| Compound | Symmetry | System | Theory | Remark | Result | experiment |
|---|---|---|---|---|---|---|
| Z-phase CrTaN | - | +1% biaxial strain in (100), no Poisson relaxation | r²SCAN | - | mean nearest-neighbour (NN) spacing 2.115 angstrom; min. N–1NN distance 2.094 angstrom; longest N–X distance (X = first-shell neighbor) 2.346 angstrom | - |
| ZnV2N | R-3m | - | PET-OMat-S (machine-learned potential) | - | arithmetic mean of the Voigt and Reuss shear moduli 79.24 GPa; VRH-averaged elastic modulus E 200.1 GPa; elastic stiffness c11 269.1 GPa; elastic stiffness c12 59.11 GPa; elastic stiffness c13 94.91 GPa; elastic stiffness c33 227.4 GPa | - |
| SiC | Cmmm | applied [010]–[100] shear of +2.25% | GFN1-xTB (tight binding) | - | strain energy per atom 0.321 meV atom⁻¹; shearing stress 0.304 GPa | - |
| L12 Pd3Fe | - | 7.5 GPa | HSE | - | average volume per atom 14 A^3/atom | - |
| Li6OTe2 | P-3m1 | - | TASK | - | average electron effective mass 0.61 m_e | - |
| V3NbTa2 | R-3m | - | r²SCAN | - | ΔHf 0.0 eV/atom | - |
| Al2CuPtIr2 | C2 | - | r2SCAN+rVV10 | - | electronic density of states near the Fermi level (within about 0.2 eV) 0.445 states/eV per atom | - |
| Ag2CdSiSSe3 | Cm | - | HSE | - | theoretical electronic band gap 1.5 eV | - |
| Sc2Se3 | P2_1/m | - | r²SCAN | - | average volume per atom 25 A^3/atom | - |
| CdCa4 | I4/m | - | LDA | - | incompressibility 23 GPa | - |
| In2SrO4 | Pnma | +2.4% uniaxial deformation along [001] | r2SCAN+rVV10 | - | theoretical lowest direct bandgap 2.608 eV | unstrained In2SrO4 (tunnel structure, Pnma): band gap = 3.6 eV |
| Zn2Cd2MgTe5 | I-4m2 | - | HISS | - | average volume per atom 32 A^3/atom | - |
| In4AgCu | P4/mmm | - | r²SCAN | - | electronic density of states near the Fermi level (within about 0.2 eV) 0.339 states/eV per atom | - |
| AlAgLa4 | P4/mmm | - | r²SCAN | - | average volume per atom 30 A^3/atom | - |
| AlBiF6 | R-3 | 12 GPa | r²SCAN | - | average volume per atom 11 A^3/atom | - |
| Cu2ZnIn2Se3S2 | Cm | - | r²SCAN | - | ΔHf -0.6 eV/atom | - |
| Al2GaIn2As5 | Imm2 | - | GGA-PBEsol | - | ΔHf -0.3 eV/atom | - |
| GaIn3Sb4 | R-3m | - | r²SCAN | - | average volume per atom 27 A^3/atom | - |
| gamma-CuI | - | 1 GPa | LDA | without LO-TO splitting | highest optical phonon frequency at Γ 163 cm^-1 | CuI (F-43m) at ambient pressure: highest zone-centre phonon = 133 cm⁻¹ (single crystal, 80 K, Raman) |
| W3N | P6_322 | - | GGA-PBEsol | - | electronic density of states near the Fermi level (within about 0.2 eV) 0.526 states/eV per atom | - |
| CdPb4STe4 | R-3m | - | MACE-MPA-0 (machine-learned potential) | without LO-TO splitting | highest optical phonon frequency at Γ 210 cm^-1 | - |
| RuW2N | P-6m2 | - | r²SCAN | - | electronic density of states near the Fermi level (within about 0.2 eV) 0.483 states/eV per atom; average Fermi velocity 4.120 10⁵ m/s; isotropically averaged Drude plasma energy 4.870 eV; in-plane Drude plasma frequency 5.101 eV; ħω_p,c 4.370 eV; bulk resistivity × MFP, directional mean 11.05 10⁻¹⁶ Ω m² | - |
| Al2InS3 | C2/m | - | HSE06+D3(BJ) | - | average volume per atom 22 A^3/atom | - |
| LiLa2CuO2S2 | P-4m2 | +0.8% biaxial strain in the (100) plane | PBEsol+D3 | - | average volume per atom 16 A^3/atom | - |
| CSi3 | P-6m2 | - | r²SCAN | - | lowest Γ-point phonon frequency excluding acoustic modes (imaginary reported as negative) 92.62 cm^-1 | - |
| CaSr3S4 | Cmmm | - | LDA | - | ΔHf -2.3 eV/atom | - |
| GaSb | R-3m | - | HSE12s | - | theoretical lowest direct bandgap 0.798 eV | GaSb (sphalerite, F-43m): band gap = 0.68 eV (298 K) |
| Mg2Y2LuIn | P-3m1 | -1.5% biaxial strain in the (0001) plane | HSE | - | electronic density of states near the Fermi level (within about 0.2 eV) 0.555 states/eV per atom; strain energy per atom 5.280 meV atom⁻¹; avg. in-plane stress (+ = tension) -2.224 GPa | - |
| AlInZnSeTe3 | P1 | - | optB88-vdW | - | average volume per atom 31 A^3/atom | - |
| CaMgIn | P4/nmm | at 3 GPa | PET-OMat-S (machine-learned potential) | - | lowest Γ-point phonon frequency excluding acoustic modes (imaginary reported as negative) 74.00 cm^-1 | - |
| Cd2Mg2KSb3 | R-3m | - | PET-OMat-S (machine-learned potential) | - | ΔHf -0.3 eV/atom | - |
| Cu2CdGeSe3Te | Cm | +1% uniaxial strain along [010] | MACE-MPA-0 (machine-learned potential) | - | average volume per atom 25 A^3/atom | - |